Calculated properties

At the GGA-PBE level, α-HgNa shows a lattice constant a of 7.264 Å, a lattice constant b of 10.92 Å, a lattice constant c of 5.354 Å, a density of 6.995 g/cm³, a mean distance to the nearest neighbour of 3.173 Å and a shortest distance between two atoms of 3.146 Å. When HgNa (Cmcm) is measured, a = 7.19, b = 10.79, c = 5.21 Å (diffraction, on the paper's own axes).
At the r²SCAN level, chalcopyrite CdSiAs2 shows a lattice constant a of 5.922 Å, a lattice constant c of 10.95 Å, a density of 5.024 g/cm³, a mean distance to the nearest neighbour of 2.438 Å and a mean distance from Si to its 4 nearest neighbours of 2.366 Å. In experiments on it, a = 5.884, c = 10.882 Å (chalcopyrite, 298 K) and the density is 5.12 g/cm³ (chalcopyrite, 298 K, X-ray).
At the GGA-PBE level, dolomite-type MgCdC2O6 (R-3) shows a lattice constant a of 4.846 Å and a lattice constant c of 15.85 Å. In the lab, MgCdC2O6 (R-3) shows a = 4.777, c = 15.641 Å (diffraction).
According to GGA-PBEsol, O substituting for F in rock-salt NaF (Fm-3m) (1 in 16) has a lattice constant a of 4.640 Å, a mean distance from the doped site to its 6 nearest neighbours of 2.351 Å and a change in volume per atom of 0.797 %.
According to GGA-PBEsol, Ga substituting for Si in TaSiAs (P4/nmm) (1 in 8) has a lattice constant a of 3.484 Å, a lattice constant c of 7.871 Å, a mean distance from the doped site to its 8 nearest neighbours of 2.577 Å and a change in volume per atom of 0.481 %.
At the GGA-PBE level, an Y-on-Zr substitution (YZr) (site 1 of 2) in tetragonal Zr3HfO8 (P-4m2, tetragonal) (16.7% Y) shows a lattice constant a of 3.643 Å, a lattice constant c of 10.60 Å, a mean distance from the doped site to its 4 nearest neighbours of 2.266 Å and a change in volume per atom of 2.246 %.
At the GGA-PBE level, monoclinic Ge15Si (Pm, monoclinic) shows a lattice constant a of 7.022 Å, a lattice constant b of 4.059 Å, a lattice constant c of 13.31 Å and a β of the conventional cell of 90.01 °.
At the r²SCAN level, orthorhombic Hf4CN3 (Cmmm, orthorhombic) shows a lattice constant a of 6.426 Å, a lattice constant b of 9.082 Å and a lattice constant c of 3.214 Å.
At the GGA-PBE level, an Al-on-Zn substitution (AlZn) (site 4 of 4) in trigonal Zn4CdMgO6 (P3m1, trigonal) (1 in 12) shows a lattice constant a of 3.317 Å, a lattice constant c of 16.27 Å, a mean distance from the doped site to its 4 nearest neighbours of 1.822 Å and a change in volume per atom of -0.469 %.
According to GGA-PBE, a Zn-on-Al substitution (ZnAl) in khatyrkite (CuAl2) (1 in 16) has a lattice constant a of 6.074 Å, a lattice constant c of 4.870 Å, a mean distance from the doped site to its 15 nearest neighbours of 2.948 Å and a change in volume per atom of -0.106 %.
At the GGA-PBE level, δ-WN (P-6m2) shows a lattice constant a of 2.866 Å, a lattice constant c of 2.909 Å, a density of 15.87 g/cm³, a mean distance to the nearest neighbour of 2.203 Å and a shortest distance between two atoms of 2.203 Å. Measurements on it find a = 2.893, c = 2.826 Å (simple hexagonal, 298 K) and a density of 15940 kg/m³ (hexagonal).
According to GGA-PBEsol, tetragonal PdPtFe2 (I4/mmm, tetragonal) has a lattice constant a of 3.797 Å and a lattice constant c of 7.386 Å.
At the GGA-PBEsol level, rhombohedral Bi2Pt2HfSr (R3m, rhombohedral) shows a lattice constant a of 4.651 Å, a lattice constant c of 24.21 Å, a density of 11.80 g/cm³, a mean distance to the nearest neighbour of 2.770 Å and a mean distance from Sr to its 10 nearest neighbours of 3.292 Å.
At the GGA-PBEsol level, cubic Sn7Si (P-43m, cubic) shows a lattice constant a of 6.390 Å.
According to GGA-PBEsol, Al4PSb3 (Cm) has a lattice constant a of 15.71 Å, a lattice constant b of 4.227 Å, a lattice constant c of 7.309 Å and a β of the conventional cell of 117.7 °.
According to GGA-PBEsol, CsCl-type CuPd has a lattice constant a of 2.962 Å. In experiments on it, a = 2.99 Å (CsCl type).